Computed values

Task: estimate the HSE06+D3 result for C1 F7 N1 [No. 160].
Answer: mean atomic volume 17.0 Å3/atom

Q: What does r²SCAN+rVV10 give for O6 Y3 Zr1 [No. 148]?
A: The density is 5.24 g/cm³, the energy relative to competing phases is 90 meV/atom and the cohesion energy is 7.32 eV atom⁻¹.

Q: What does perturbation theory (r²SCAN) give for HgCd2ZnSb4 [I212121]?
A: The ε_inf specified in the AMSET settings is 9.8.

Task: estimate the r²SCAN result for TiOF [Pmn21] (remark: the magnetic order is undecided).
Answer: magnetic moment per atom 0.33 Bohr magnetons per atom

Q: What does r²SCAN+U give for delafossite LaCuO2 [R-3m]?
A: The mean atomic volume is 18.1 Å3/atom.
Experiment gives LaCuO2 (R-3m) a volume of 18.10 Å³/atom (diffraction).

Q: What does r²SCAN give for the P1 Pb1 (010) surface [No. 51]?
A: The work function is 4.86 eV.

Task: estimate the HSE06 result for CuAu-type AgInS2.
Answer: theoretical smallest direct gap 1.31 eV
Experiment gives AgInS2 (chalcopyrite, I-42d) a band gap of 1.9 eV (direct, at unspecified low temperature, electroreflectance).

Task: estimate the HSE06 result for Ag2 Be17 S18 [No. 115].
Answer: theoretical smallest direct gap 2.35 eV, density 2.92 g/cm³ and energy relative to competing phases 35 meV/atom

Task: estimate the r²SCAN result for Ga1 N3 Zr4 [No. 194].
Answer: mean atomic volume 14.1 Å3/atom

Task: estimate the r²SCAN result for Be1 Te2 Zn1 [No. 33].
Answer: density 5.38 g/cm³, energy relative to competing phases 11 meV/atom and cohesion energy 2.96 eV atom⁻¹

Q: What does HSE06 give for CuGeO3 [Pmma]?
A: The mean atomic volume is 13.2 Å3/atom.
As measured, CuGeO3 (Pmma) has a volume of 11.98 Å³/atom (diffraction).

Task: estimate the r²SCAN+U result for Ge1 O6 Ti2 [No. 136].
Answer: compression modulus 238 GPa

Q: What does a learned potential, in random cells that it relaxed and DFT didn't give for NaTa3Ir3CuSnGeSb2 [R3m] (pair: Ge Sn)?
A: The MLFF-predicted energy of ordering for MLFF-relaxed structures not relaxed in DFT is -3 meV/atom.

Q: What does r²SCAN give for the Cd1 Mg2 Sb6 Sr3 Zn3 (102) surface [No. 10]?
A: The surface energy per unit area is 0.37 J m-2.

Task: estimate the r²SCAN result for Be1 Pd1 Se2 [No. 115].
Answer: mean atomic volume 19.5 Å3/atom

Q: What does r²SCAN give for La1 Pt1 Rh3 Sb1 Te3 Y3 [No. 38]?
A: The ΔH_f is -1.26 eV atom⁻¹.

Task: estimate the r²SCAN result for Cs2WSe2S2 [Pnma].
Answer: density 4.38 g/cm³, energy relative to competing phases 3 meV/atom and cohesion energy 4.04 eV atom⁻¹

Task: estimate the r²SCAN+rVV10 result for Ca2 Ge1 Pb1 Te4 [No. 65].
Answer: magnetic moment per atom 0.00 Bohr magnetons per atom

Q: What does PBEsol give for C2 Mg3 N10 Zr9 [No. 164]?
A: The ΔH_f is -1.59 eV atom⁻¹.

Task: estimate the PBEsol result for MgTi2N3 [C2/m].
Answer: elastic shear modulus 189 GPa and modulus of elasticity 451 GPa

Q: What does r²SCAN, at 300 K with vibrations give for Co4 Zn9 [No. 217]?
A: The vibrationally corrected r²SCAN volume at 300 K is 13.22 Å3/atom.

Task: estimate the r²SCAN result for the Co1 H1 Si1 Sr1 (103) surface [No. 129] (non-spin-polarized).
Answer: surface energy per unit area 1.21 J m-2

Task: estimate the r²SCAN result for Cu2 F9 Mg1 Rb3 [No. 63].
Answer: magnetic moment per atom 0.00 Bohr magnetons per atom

Task: estimate the r²SCAN result for zircon-type ZrSiO4.
Answer: density 4.65 g/cm³ and energy relative to competing phases -39 meV/atom
As measured, ZrSiO4 (I41/amd) has a density of 4500 kg/m³ (zircon).